- L10 AuCu [P4/mmm]: DFT-PBE V/N 15.0 Å3/atom; vs expt.: volume = 14.39 Å³/atom (diffraction)
- ordered CdSe0.5Te0.5 [P-4m2]: Stillinger-Weber (force field) V/N 30.7 Å3/atom
- 2H-WSe2 [P63/mmc]: optB88-vdW V/N 21.3 Å3/atom; vs expt.: volume = 20.15 Å³/atom (diffraction)
- SrSn2 [P6/mmm]: DFT (LDA) V/N 30.9 Å3/atom
- Al2B3N4P [Imm2]: revTPSS (remark: doubtful: it includes the strain energy of another functional's geometry) enthalpy of formation -0.75 eV/atom
- NiZrF6 [Fm-3m]: WC largest local spin magnetic moment μ_spin 1.737 μB
- TiSi [Cmmm]: DFT (r2SCAN) (remark: without LO-TO splitting) top zone-centre optical mode 366 cm-1
- VMoS2Se2 [P-6m2], in the TaMoS2Se2 lattice: PBE+D3(BJ) net spin moment 0.15 μB/atom
- tetragonal SrTiO3 [I4/mcm], +1.5% strain applied along the [001] axis: DFT-PBEsol (remark: doubtful) orientationally averaged effective hole mass (harmonic average) 1.597 m0
- InScZnO4 [R3m], under biaxial strain of +1.6% in the (11-20) plane: DFT-PBEsol computed smallest valence-to-conduction band gap at the same k-point 1.670 eV
- Sr2PtO2S2 [Imm2], -1% uniaxial strain along [001]: DFT-PBE (remark: doubtful) D(E) averaged from about 0.2 eV below to about 0.2 eV above EF 0.144 states/eV per atom
- PtS2 [P-3m1], under biaxial strain of +0.8% in the (0001) plane: PBE+D3(BJ) lowest q = 0 optical phonon frequency ν_opt (minus sign if imaginary) 289.4 cm-1
- LuBiTi2O6 [P4/mmm]: MACE-MPA-0 (machine-learned potential) (remark: without LO-TO splitting) top zone-centre optical mode 640 cm-1
- Rb2TaNbO6 [P4/mmm]: DFT-PBEsol Hill shear modulus 127.7 GPa, E_VRH 314.3 GPa, elastic stiffness c11 414.7 GPa, elastic stiffness c12 84.31 GPa, elastic stiffness c13 84.21 GPa
- TiO2(B), +0.75% strain applied along the [010] axis: GFN1-xTB (tight binding) V/N 10.6 Å3/atom; vs expt.: unstrained TiO2 (P42/mnm): volume = 10.39 Å³/atom (diffraction)
- TiSiO4 [P-6m2], +1% strain applied along the [11-20] axis: PET-OMat-S (machine-learned potential) strain energy 0.511 meV per atom, applied uniaxial stress (σ > 0 for tension) 0.782 GPa